compound & symmetry & system & method & remark & result & observed \\
\hline
CaAgSeCl & R-3m & - & r²SCAN+D3(BJ) & - & lowest Γ-point phonon frequency excluding acoustic modes (imaginary reported as negative) 49.94 cm-1 & - \\
Ni5Pd & R32 & - & DFT (PBEsol) & - & average volume per atom 11 Å3/atom & - \\
AgIr$_7$ & P4/mmm, No. 123 & - & GFN1-xTB (tight binding) & - & lowest Γ-point phonon frequency excluding acoustic modes (imaginary reported as negative) 32.73 cm-1 & - \\
TaMo$_4$ & I4/m, No. 87 & +3.6% equibiaxial strain in (001), other strain components zero & HSE06 hybrid DFT & - & D(E) averaged from about 0.2 eV below to about 0.2 eV above E$_F$ 0.402 states/eV per atom; ΔE vs. the undeformed cell 77.97 meV per atom; average in-plane normal stress (+ tensile, − compressive) 20.07 GPa & - \\
Pt3Ni2Au & P4/mmm & - & DFT (PBEsol) & - & lattice parameter a 2.732 angstrom; c 11.16 angstrom; theoretical density 17.92 g/cm^3; mean nearest-neighbor separation 2.608 angstrom & - \\
ScZn$_2$Al$_3$ & P6/mmm, No. 191 & - & HSE06 hybrid DFT & - & lowest Γ-point phonon frequency excluding acoustic modes (imaginary reported as negative) 35.58 cm-1 & - \\
Lu$_2$HfO$_5$ & Cmcm, No. 63 & - & r²SCAN+rVV10 & - & calculated band gap 4.4 eV & - \\
dihafnium silicide & I4/mcm, No. 140 & - & HSE06 hybrid DFT & - & average volume per atom 19 Å3/atom & - \\
MgCdZnS3 & R3m & +2% uniaxial strain along [11-20] & DFT (PBEsol) & - & average volume per atom 22 Å3/atom & - \\
β-elemental tin & - & +3% strain along [110], no Poisson relaxation & r²SCAN-L & - & calculated band gap 0.0 eV & unstrained Sn (I41/amd): band gap 0 eV (a metal, no gap) \\
RbK2TlBr4 & P2/m & (001)-plane biaxial strain: +3.6% & DFT (PBEsol) & - & ΔE vs. the undeformed cell 5.110 meV per atom; average in-plane normal stress (+ tensile, − compressive) 0.611 GPa & - \\
MnFeAuAl$_3$ & I4/mmm, No. 139 & - & PET-OMat-S (machine-learned potential) & doubtful: it relaxed to a cell whose proportions differ from the given one's by over 8% & bulk modulus K 129 GPa & - \\
MgCdSSe & P3m1 & - & PBEsol+D3 & - & average volume per atom 25 Å3/atom & - \\
ZnO & I4/m & - & MS-B86bl & - & average volume per atom 15 Å3/atom & ZnO (P63mc): volume 11.90 Å³/atom (293 K, diffraction) \\
GeBi$_2$S$_4$ & R-3m, No. 166 & - & optB86b-vdW & - & calculated band gap 0.7 eV & - \\
alpha-ThSi2-type lanthanum digermanide & - & +1.5% strain along [001], no Poisson relaxation & PET-MAD-S 1.6 (machine-learned potential) & without LO-TO splitting & ω$_{max}$(Γ) 193 cm-1 & - \\